Simulation summary

| crystal | space group | method | result | experiment |
|---|---|---|---|---|
| TiSnVS6 | No. 163 | rev-vdW-DF2 | maximum spin magnetic moment on a single atom 0.287 μ_B | - |
| BiOF | No. 166 | r²SCAN | computed energy gap 3.53 eV | BiOF (P4/nmm): band gap = 3.93 eV (powder, diffuse reflectance) |